1. SnZrTe [P4/nmm, #129]: DFT-PBE (remark: without LO-TO splitting) highest Γ-point phonon frequency 205 cm-1
2. LiCl [Fm-3m, #225], at the lattice parameters of LiBr: PBE+D3(BJ) average high-frequency dielectric constant 2.775, direction-averaged n(0) 1.666, Δn (n<sub>e</sub> − n<sub>o</sub>) 0.000 [experiment: unstrained LiCl (Fm-3m): electronic permittivity = 2.78; unstrained LiCl (NaCl type, Fm-3m): refractive index = 1.662 (at 589 nm, 291 K)]
3. Fe<sub>4</sub>CrAs<sub>2</sub> [P4<sub>2</sub>/mnm, #136]: DFT-PBE E<sub>form</sub> 0.02 eV/atom
4. monoclinic TaBiBa<sub>2</sub>O<sub>6</sub>: HSE06@PBE computed direct gap E<sub>g</sub>,dir 3.763 eV [experiment: TaBiBa2O6 (R-3): band gap = 3.2 eV (film, 40 nm, optical absorption)]
5. Nb2O5 [Pmmn]: DFT (LDA) effective mass of electrons 0.52 mₑ [experiment: Nb2O5 (phase not stated): electron mass = 3 m_e (density-of-states)]
6. CaGeF<sub>4</sub> [P4/nmm, #129]: DFT (LDA) (remark: doubtful: it includes the strain energy of another functional's geometry) E<sub>form</sub> -3.14 eV/atom
7. Zr<sub>4</sub>GeSb<sub>7</sub> [Pm, #6], +0.8% (001) biaxial strain: DFT (LDA) density of electronic states g(E) within roughly 0.4 eV on either side of the Fermi level 0.316 states/eV per atom
8. SnTiBa<sub>2</sub>O<sub>6</sub> [P4/mmm, #123]: DFT-PBE E<sub>form</sub> -2.63 eV/atom
9. NiPtCo<sub>2</sub> [Pmmm, #47]: PET-OMat-S (machine-learned potential) wavenumber of the lowest-lying optical phonon at the Brillouin zone centre (negative if imaginary) 113.1 cm-1
10. Ga4Al4N5P3 [Pm]: DFT-PBE cell volume per atom 14.4 Å3/atom
11. TlCu<sub>2</sub>Te<sub>2</sub> [I4/mmm, #139]: revPBE density of electronic states g(E) within roughly 0.2 eV on either side of the Fermi level 0.392 states/eV per atom
12. CdCl<sub>2</sub> [R-3m, #166]: r2SCAN+D3(BJ)-ATM wavenumber of the lowest-lying optical phonon at the Brillouin zone centre (negative if imaginary) 133.5 cm-1, average high-frequency dielectric constant 3.239, direction-averaged n(0) 1.800, Δn (n<sub>e</sub> − n<sub>o</sub>) -0.154 [experiment: refractive index = 1.85 (at 589 nm, middle principal value)]